compound  space group  case  experimental value  functional  remark  result
intermetallic La3CoSn  Pm-3m, #221  under biaxial strain of -0.8% in the (111) plane  -  HSE06 hybrid DFT  -  computed band gap 0.0 eV
ReWS2Se2  Cm  -  -  r2SCAN+rVV10  -  density 8.514 g/cm³; mean distance to the nearest neighbour 2.422 Å; lattice constant a 12.96 Å; lattice constant b 3.209 Å; lattice constant c 5.603 Å; β of the conventional cell 97.39 °
Nb4Si3GeS4  I-42m, #121  -  -  r2SCAN+rVV10  -  energy of formation -0.8 eV/atom
Cu3TaSe3Te  R3m, #160  -  -  r2SCAN meta-GGA  -  energy of formation -0.5 eV/atom
In4GaP4Sb  Imm2  at 6 GPa  -  evGW0@r2SCAN  -  computed band gap 1.3 eV
AgGaSTe  I212121  -  -  HSE06 hybrid DFT  -  computed band gap 1.6 eV
Sb4S3SeTe2  R3m  +5.4% shear strain between [11-20] and [1-100]  -  PET-MAD-S 1.6+D3(BJ) (machine-learned potential)  -  energy relative to the unstrained cell 6.590 meV/atom; shear stress 1.382 GPa
hexagonal MnCoGe  P63/mmc, #194  uniaxial ε_[11-20] = +3%, ε⊥ = 0  -  DFT (PBEsol)  -  lowest optical phonon at the zone centre (negative if imaginary) 101.4 cm⁻¹
tin carbide  P42/mnm, #136  uniaxial strain ε = +0.5% along [001]  -  r2SCAN+D3(BJ)-ATM  without LO-TO splitting  top optical phonon 698 cm-1
rubidium lanthanum chloride Rb3LaCl6  R-3, #148  -  -  SevenNet-0 (machine-learned potential)  -  shear modulus (Hill average) 6.02 GPa; Young's modulus (Hill average) 16.00 GPa; elastic constant C11 26.39 GPa; elastic constant C12 14.84 GPa; elastic constant C13 10.20 GPa; elastic constant C33 20.55 GPa
FeRh4Ge3  P4/mmm  on the lattice of FeCo4Ge3  -  rev-vdW-DF2  -  density of states within about 0.2 eV of the Fermi level 0.813 states/eV per atom; spin polarisation near the Fermi level -34.77 %; largest spin moment on one atom 2.653 μB
zinc-blende CdS  F-43m  +1% biaxial strain in the (110) plane  unstrained CdS (F-43m): volume = 24.81 Å³/atom (diffraction)  WC  -  volume 25 Å³/atom
ordered InP0.25As0.75  C2/m, #12  -  -  DFT (PBEsol)  -  computed band gap 0.0 eV
calcium strontium arsenide CaSr2As2  P-3m1, #164  -  -  r2SCAN meta-GGA  -  density 3.897 g/cm³; mean distance to the nearest neighbour 3.104 Å; lattice constant a 5.163 Å; lattice constant c 6.741 Å; mean distance from the Sr site to its 4 nearest neighbours 3.104 Å
intermetallic ZrFe3Co2  Imm2, #44  -  -  MS1  -  net moment 1.7 μB/atom
beryllium magnesium selenide BeMg3Se4  I-42m, #121  -  -  DFT-LDA  -  computed smallest direct gap 2.437 eV
SbNO  I212121, #24  -  -  PET-OMAD-S (machine-learned potential)  -  bulk modulus 21 GPa
BaCa2Zn2  Cmmm  -  -  DFT (PBEsol)  -  density 3.640 g/cm³; mean distance to the nearest neighbour 2.972 Å; lattice constant a 4.448 Å; lattice constant b 16.64 Å; lattice constant c 4.294 Å; mean distance from the Ba site to its 2 nearest neighbours 3.464 Å
B2 CoGa  -  uniaxial strain ε = -1% along [001]  -  DFT (PBEsol)  -  energy relative to the unstrained cell 0.511 meV/atom; uniaxial stress, positive in tension -1.310 GPa
intermetallic PtPdCuSn  I-4m2, #119  -  -  r2SCAN meta-GGA  -  energy of formation -0.4 eV/atom
Hf2TiSe4S2  P-1, #2  -  -  optB86b-vdW  doubtful: it includes the strain energy of another functional's geometry  energy of mixing from Hf2TiSe6 and Hf2TiS6 in the R-3 structure 1.486 meV/atom
MgCdZn4Se2Te4  C222, #21  [100], [010] shear strain component = +3.6%  -  r2SCAN meta-GGA  without LO-TO splitting  top optical phonon 287 cm-1
LuAl3O6  R3  -  -  r2SCAN meta-GGA  -  computed band gap 5.9 eV
intermetallic BaMg2Pt  R3m, #160  -  -  r2SCAN meta-GGA  -  density of states within about 0.2 eV of the Fermi level 0.598 states/eV per atom; mean Fermi velocity 4.716 10⁵ m/s; Drude plasma energy (mean over directions) 4.057 eV; Drude plasma energy (in the basal plane) 4.476 eV; Drude plasma energy (along c) 3.052 eV; resistivity times mean free path, ρλ (mean over directions) 17.99 10⁻¹⁶ Ω m²
Ga3Al2BAs6  P3m1, #156  -  -  PET-OMAD-S (machine-learned potential)  -  shear modulus (Hill average) 39.74 GPa; Young's modulus (Hill average) 100.7 GPa; elastic constant C11 128.1 GPa; elastic constant C12 46.09 GPa; elastic constant C13 37.16 GPa; elastic constant C33 152.0 GPa
molybdenum mononitride  P63/mmc, #194  uniaxial strain ε = +1% along [0001]  unstrained MoN (hexagonal, ordered, P63mc): band gap = 0 eV (a metal, no gap)  HSE06 hybrid DFT  -  computed band gap 0.0 eV
SiGe  Pmma  +4.5% biaxial strain in the (010) plane  -  Tersoff (force field)  -  volume 23 Å³/atom
Al8PAs6Sb  R3m, #160  -  -  r2SCAN meta-GGA  without LO-TO splitting  top optical phonon 444 cm-1
In4NPAs2  I-4  -  -  TASK  -  hole mass (harmonic mean over directions) 0.081 m_e
Li4BaBi2  R-3m  -  -  DFT (PBEsol)  -  elastic Debye temperature 221.8 K
intermetallic AgLa2Y  I-4m2, #119  in the MgLa2Y lattice  -  HISS  -  computed band gap 0.0 eV
Hf2TiGeO8  C222, #21  in the Hf2SnGeO8 lattice  -  HSE06 hybrid DFT  -  computed band gap 4.4 eV